Simulation summary

When CrV3Zr4Ge4 [C2/m, no. 12] (under 5 GPa pressure) is calculated with r2SCAN, the unit-cell edge length a is 5.219 Å, the b is 14.27 Å, the unit cell dimension c is 5.220 Å, the density is 7.350 g/cm^3, the mean NN distance is 2.615 Å and the minimum first-shell distance around Ge is 2.569 Å.
When InNaK2I4 [P2/m, no. 10] (+1.5% strain along [010], no Poisson relaxation) is calculated with PBEsol, the lowest q = 0 optical phonon frequency ν_opt (minus sign if imaginary) is 25.44 cm^-1, the ⟨ε_∞⟩ is 3.797 and the long-wavelength index of refraction (isotropic average) is 1.949.
When InLa [Imma, no. 74] is calculated with r2SCAN, the dimensionless electron–phonon coupling λ_el-ph is 0.307 and the electron mean free path λ (300 K) is 8.951 nm.
When LiRb2OCl [P4/mmm, no. 123] is calculated with LDA, the V/N is 22.2 Å^3/atom.
We ran HISS on Pd2Si [Immm, no. 71] and found that its density of electronic states g(E) within roughly 0.2 eV on either side of the Fermi level is 0.233 states/eV per atom and its ⟨v_F⟩ is 11.43 10⁵ m/s.
When 1T-VTe2 [P-3m1] (-4.5% biaxial strain in the (0001) plane, other dimensions held) is calculated with HSE12s, the calculated band gap is 0.00 eV.
We ran PET-OMat-S (machine-learned potential) on Ga4In2N3Sb3 [P3m1, no. 156] and found that its C44 is 19.27 GPa, its Hill-averaged Poisson ratio is 0.384, its longitudinal wave velocity of the polycrystalline aggregate is 3.684 km/s, its transverse acoustic velocity v_T in polycrystalline form is 1.598 km/s and its Debye temperature Θ_D from the average sound velocity is 193.0 K.
We ran OFR2 on Ga3CdIn2Zn2Sr2 [C2, no. 5] and found that its enthalpy of formation is -0.36 eV/atom.
When LiMgSeI [R3m] is calculated with r2SCAN, the V/N is 28.7 Å^3/atom.
When SnIn2GeS4 [P2/m, no. 10] is calculated with MACE-MPA-0 (machine-learned potential), the polycrystalline shear modulus in the Voigt-Reuss-Hill approximation is 19.97 GPa, the aggregate Young's modulus Y (VRH) is 53.58 GPa, the Hill-averaged Poisson ratio is 0.342, the longitudinal wave velocity of the polycrystalline aggregate is 4.088 km/s, the transverse acoustic velocity v_T in polycrystalline form is 2.006 km/s and the Debye temperature Θ_D from the average sound velocity is 235.9 K.
We ran PBEsol on TiAg3 [P63/mmc] and found that its V/N is 16.7 Å^3/atom.
When LaHTeSe [Pm, no. 6] is calculated with rVV10, the V/N is 27.9 Å^3/atom.
We ran HSE06 on Al2InBN4 [P-42m, no. 111] (biaxially strained by +3% in the (001) plane) and found that its calculated band gap is 2.97 eV.
When IrNbTaHf [F-43m, no. 216] is calculated with r2SCAN, the intrinsic resistivity at 300 K is 23.4 μΩ-cm.
We ran r2SCAN on Pb2MgS2Se [I4/mmm, no. 139] (under 4 GPa pressure) and found that its V/N is 23.3 Å^3/atom.
When PbCdSeTe [P3m1, no. 156] (under 4.5 GPa pressure) is calculated with PET-OMat-S+D3(BJ) (machine-learned potential), the lowest q = 0 optical phonon frequency ν_opt (minus sign if imaginary) is 14.86 cm^-1.
We ran PET-OMAD-S (machine-learned potential) on half-Heusler SnAlLi [F-43m, no. 216] and found that its compression modulus is 44 GPa.
When Ti2SnO [Cmmm, no. 65] is calculated with PBEsol (remark: without LO-TO splitting), the highest-frequency Γ mode without LO–TO splitting is 535 cm^-1.
We ran GAM on TiMg [P4/nmm] and found that its V/N is 19.3 Å^3/atom.
When Cu4LaSrSi4 [Cmmm, no. 65] is calculated with PBEsol (remark: doubtful), the alloy formation enthalpy from the I4/mmm parent compounds SrCu2Si2 and LaCu2Si2 is 1.427 meV atom⁻¹.
In experiments on NiTe (P63/mmc), the volume is 18.15 Å³/atom (diffraction). When hexagonal NiTe is calculated with r2SCAN, the V/N is 18.3 Å^3/atom.
We ran LDA (VWN) on RbCdP [P-6m2] and found that its calculated band gap is 0.00 eV.
When NbHf3CN3 [Pm-3m, no. 221] is calculated with PET-OMAD-S (machine-learned potential), the lowest q = 0 optical phonon frequency ν_opt (minus sign if imaginary) is 103.7 cm^-1.
We ran LDA on HfPdZn2 [P4/mmm] and found that its calculated band gap is 0.00 eV.